First-principles data

Task: estimate the DFT (PBEsol) result for K2S2O4ClF (Pm) (-1% uniaxial strain along [100]).
Answer: lattice constant a 4.906 Å, lattice constant b 5.570 Å, lattice constant c 7.698 Å, density 2.152 g/cm³, mean distance to the nearest neighbour 1.893 Å and shortest distance from Cl to its first shell of neighbours 2.552 Å

Task: estimate the DFT (r2SCAN) result for ThFe2 (Fd-3m) (at 9 GPa).
Answer: lattice constant a 7.282 Å, density 11.83 g/cm³, mean distance to the nearest neighbour 2.723 Å, shortest distance from Fe to its first shell of neighbours 2.575 Å, longest distance from Fe to its first shell of neighbours 2.575 Å and change in volume -7.716 %

In experiments on BaMn2As2 (I4/mmm), a = 4.154, c = 13.415 Å (tetragonal ThCr2Si2-type, 10 K, neutron powder diffraction).
Q: What does DFT (PBEsol) give for BaMn2As2 (barium manganese arsenide) (I4/mmm)?
A: The lattice constant a is 4.010 Å, the lattice constant c is 13.02 Å, the density is 6.297 g/cm³, the mean distance to the nearest neighbour is 2.636 Å, the shortest distance from Mn to its first shell of neighbours is 2.449 Å and the longest distance from Mn to its first shell of neighbours is 2.449 Å.

Measurements on unstrained KNbO3 (orthorhombic, Amm2) find a density of 4.617 g/cm³.
Q: What does DFT (PBE) give for rhombohedral KNbO3 (R3m) (+1.6% biaxial strain in the (0001) plane)?
A: The lattice constant a is 5.827 Å, the lattice constant c is 7.015 Å, the density is 4.347 g/cm³, the mean distance to the nearest neighbour is 2.068 Å, the shortest distance from O to its first shell of neighbours is 1.889 Å and the longest distance from O to its first shell of neighbours is 1.889 Å.

Q: What does DFT (r2SCAN) give for Sn2ZnO3 (Cmm2)?
A: The lattice constant a is 5.407 Å, the lattice constant b is 16.23 Å, the lattice constant c is 4.829 Å, the density is 5.499 g/cm³ and the mean distance to the nearest neighbour is 2.071 Å.

Task: estimate the DFT (r2SCAN) result for VW3 (Cmmm) (+2.4% biaxial strain in the (010) plane).
Answer: lattice constant a 3.202 Å, lattice constant b 4.364 Å, lattice constant c 8.960 Å, density 15.98 g/cm³, mean distance to the nearest neighbour 2.706 Å and shortest distance from W to its first shell of neighbours 2.706 Å

Q: What does DFT (PBE) give for In6AlSb7 (R3) (-2.4% biaxial strain in the (0001) plane)?
A: The lattice constant a is 12.01 Å, the lattice constant c is 11.55 Å, the density is 5.421 g/cm³, the mean distance to the nearest neighbour is 2.774 Å, the shortest distance from Al to its first shell of neighbours is 2.678 Å and the longest distance from Al to its first shell of neighbours is 2.708 Å.

Q: What does DFT (PBE) give for MgZrOs2C4 (P4mm) (-1% biaxial strain in the (110) plane)?
A: The lattice constant a is 3.673 Å, the lattice constant c is 7.223 Å, the density is 9.272 g/cm³, the mean distance to the nearest neighbour is 1.770 Å, the shortest distance from Mg to its first shell of neighbours is 2.113 Å and the longest distance from Mg to its first shell of neighbours is 2.113 Å.

Task: estimate the DFT (PBE) result for Hf2V3In4 (P63/mcm).
Answer: lattice constant a 8.389 Å and lattice constant c 5.857 Å

Task: estimate the DFT (PBE) result for Sn3Ge3N8 (P-6) (+2% biaxial strain in the (0001) plane).
Answer: lattice constant a 8.682 Å, lattice constant c 3.257 Å, density 5.359 g/cm³, mean distance to the nearest neighbour 1.927 Å, shortest distance from Sn to its first shell of neighbours 2.027 Å and longest distance from Sn to its first shell of neighbours 2.109 Å

Q: What does DFT (PBEsol) give for ordered PtSb0.5As0.5 (P-6m2) (+2% biaxial strain in the (0001) plane)?
A: The lattice constant a is 4.114 Å, the lattice constant c is 5.364 Å, the density is 12.40 g/cm³, the mean distance to the nearest neighbour is 2.680 Å, the shortest distance from As to its first shell of neighbours is 2.715 Å and the longest distance from As to its first shell of neighbours is 2.715 Å.

Q: What does DFT (PBEsol) give for HgZn2Sn (F-43m)?
A: The lattice constant a is 6.863 Å, the density is 9.246 g/cm³ and the mean distance to the nearest neighbour is 2.972 Å.

Q: What does PBE+D3(BJ) give for NbMoSSe3 (P3m1) (-1% uniaxial strain along [1-100])?
A: The lattice constant a is 3.289 Å, the lattice constant c is 12.46 Å, the density is 6.470 g/cm³, the mean distance to the nearest neighbour is 2.511 Å, the shortest distance from Se to its first shell of neighbours is 2.535 Å and the longest distance from Se to its first shell of neighbours is 2.573 Å.

Q: What does DFT (PBEsol) give for PbV2SnO6 (Fm-3m)?
A: The lattice constant a is 7.687 Å, the density is 7.659 g/cm³ and the mean distance to the nearest neighbour is 2.081 Å.

Task: estimate the DFT (PBE) result for NbW (I41/amd) (-2% biaxial strain in the (110) plane).
Answer: lattice constant a 6.479 Å, lattice constant c 6.344 Å, density 13.82 g/cm³, mean distance to the nearest neighbour 2.746 Å, shortest distance from Nb to its first shell of neighbours 2.746 Å and longest distance from Nb to its first shell of neighbours 2.826 Å

Q: What does DFT (PBE) give for Zn2PbSn (Pm) (+2% biaxial strain in the (001) plane)?
A: The lattice constant a is 4.239 Å, the lattice constant b is 4.250 Å, the lattice constant c is 5.561 Å, the density is 8.121 g/cm³, the mean distance to the nearest neighbour is 2.773 Å and the shortest distance from Sn to its first shell of neighbours is 2.939 Å.

Task: estimate the DFT (LDA) result for Pt6Ge2Si (P-62m).
Answer: lattice constant a 6.587 Å, lattice constant c 3.523 Å, density 16.86 g/cm³, mean distance to the nearest neighbour 2.464 Å, shortest distance from Ge to its first shell of neighbours 2.437 Å and longest distance from Ge to its first shell of neighbours 2.711 Å

In the lab, CuCo2S4 (Fd-3m) shows a = 9.477 Å (cubic) and a density of 4.84 g/cm³ (carrollite).
Q: What does DFT (PBE) give for CuCo2S4 (Fd-3m)?
A: The lattice constant a is 9.479 Å, the density is 4.829 g/cm³ and the mean distance to the nearest neighbour is 2.255 Å.

Q: What does DFT (LDA) give for Hf2ZrTi2N5 (R3m) (+1.5% biaxial strain in the (0001) plane)?
A: The lattice constant a is 3.138 Å, the lattice constant c is 37.33 Å, the density is 9.608 g/cm³, the mean distance to the nearest neighbour is 2.184 Å, the shortest distance from Hf to its first shell of neighbours is 2.205 Å and the longest distance from Hf to its first shell of neighbours is 2.238 Å.

Experimentally, CdSb (Pbca) has a = 6.47 Å (300 K, on the paper's own axes) and a density of 6.72 g/cm³.
Task: estimate the DFT (PBE) result for CdSb (cadmium monoantimonide) (Pbca).
Answer: lattice constant a 6.601 Å, lattice constant b 8.415 Å, lattice constant c 8.720 Å, density 6.422 g/cm³, mean distance to the nearest neighbour 2.854 Å and shortest distance from Sb to its first shell of neighbours 2.853 Å

Q: What does rev-vdW-DF2 give for Sc2Ge2Te5 (P-3m1) (+2% biaxial strain in the (0001) plane)?
A: The lattice constant a is 4.254 Å, the lattice constant c is 16.81 Å, the density is 5.503 g/cm³, the mean distance to the nearest neighbour is 2.935 Å, the shortest distance from Ge to its first shell of neighbours is 2.982 Å and the longest distance from Ge to its first shell of neighbours is 3.017 Å.

Q: What does DFT (PBE) give for RbCuMnS2 (I-4m2) (-1.5% biaxial strain in the (001) plane)?
A: The lattice constant a is 3.940 Å, the lattice constant c is 13.99 Å, the density is 4.101 g/cm³, the mean distance to the nearest neighbour is 2.631 Å, the shortest distance from S to its first shell of neighbours is 2.417 Å and the longest distance from S to its first shell of neighbours is 2.417 Å.

Task: estimate the DFT (PBEsol) result for HfTi3O8 (Cm).
Answer: lattice constant a 12.49 Å, lattice constant b 3.833 Å, lattice constant c 8.722 Å, density 4.998 g/cm³, mean distance to the nearest neighbour 1.854 Å and β of the conventional cell 134.3 °

Task: estimate the DFT (PBEsol) result for ordered Sn0.25Si0.25Ge0.5 (P3m1).
Answer: lattice constant a 4.115 Å, lattice constant c 13.53 Å, density 4.888 g/cm³ and mean distance to the nearest neighbour 2.473 Å